Calculated properties

1. In3ScN4 [Pc]: r2SCAN density 6.023 g/cm³, mean distance to the nearest neighbour 2.134 Å, lattice constant a 5.649 Å, lattice constant b 7.081 Å, lattice constant c 6.140 Å, β of the conventional cell 90.02 °
2. tetragonal TeMoO6 [P4mm]: PBE density 4.727 g/cm³, mean distance to the nearest neighbour 1.861 Å, lattice constant a 5.370 Å, lattice constant c 3.893 Å, mean distance from the Te site to its 5 nearest neighbours 1.920 Å
3. hexagonal TiMoSe2Te2 [P-6m2]: PBE+D3(BJ) density 6.941 g/cm³, mean distance to the nearest neighbour 2.645 Å, lattice constant a 3.404 Å, lattice constant c 13.28 Å, mean distance from the Ti site to its 6 nearest neighbours 2.735 Å
4. orthorhombic AlTaO4 [Cmc21]: PBE density 6.142 g/cm³, mean distance to the nearest neighbour 1.851 Å, lattice constant a 3.635 Å, lattice constant b 16.12 Å, lattice constant c 5.018 Å [lab value: AlTaO4 (alumotantite, Pbcn): density = 7.47 g/cm³]
5. monoclinic CoFe3B4 [Pm]: PBE density 7.074 g/cm³, mean distance to the nearest neighbour 1.960 Å, lattice constant a 3.970 Å, lattice constant b 2.971 Å, lattice constant c 5.368 Å, β of the conventional cell 90.39 °
6. monoclinic LiNbO3 [C2/m]: PBEsol density 4.127 g/cm³, mean distance to the nearest neighbour 1.969 Å, lattice constant a 5.021 Å, lattice constant b 9.617 Å, lattice constant c 5.037 Å, β of the conventional cell 102.0 ° [lab value: LiNbO3 (R3c): density = 4.64 g/cm³ (298 K)]
7. InY2AlN4 [P3m1], P3m1 order with 30% unlike pairs: PBEsol density 5.074 g/cm³, mean distance to the nearest neighbour 2.087 Å, lattice constant a 3.574 Å, lattice constant c 22.22 Å
8. tetragonal GeSc2Se2Te2 [I-4m2]: r2SCAN density 5.208 g/cm³, mean distance to the nearest neighbour 2.779 Å, lattice constant a 5.783 Å, lattice constant c 10.98 Å, mean distance from the Sc site to its 6 nearest neighbours 2.854 Å
9. rhombohedral Sc4AlN5 [R-3m]: PBEsol density 4.329 g/cm³, mean distance to the nearest neighbour 2.189 Å, lattice constant a 3.113 Å, lattice constant c 37.95 Å, mean distance from the Al site to its 6 nearest neighbours 2.119 Å
10. rhombohedral Nb3Mn3Al2 [R3m]: PBE density 6.984 g/cm³, mean distance to the nearest neighbour 2.615 Å, lattice constant a 4.356 Å, lattice constant c 21.59 Å, mean distance from the Nb site to its 8 nearest neighbours 2.692 Å
11. cubic LaFeO3 [Pm-3m]: PBEsol density 7.304 g/cm³, mean distance to the nearest neighbour 2.061 Å, lattice constant a 3.807 Å, mean distance from the La site to its 12 nearest neighbours 2.692 Å [lab value: LaFeO3 (orthorhombic perovskite, Pbnm, Pnma): density = 6.705 g/cm³ (powder, XRD Rietveld refinement)]
12. hexagonal Fe3Sn [P63/mmc]: PBEsol density 8.970 g/cm³, mean distance to the nearest neighbour 2.512 Å, lattice constant a 5.351 Å, lattice constant c 4.274 Å, mean distance from the Sn site to its 12 nearest neighbours 2.696 Å [lab value: a = 5.464, c = 4.353 Å (powder, X-ray diffraction)]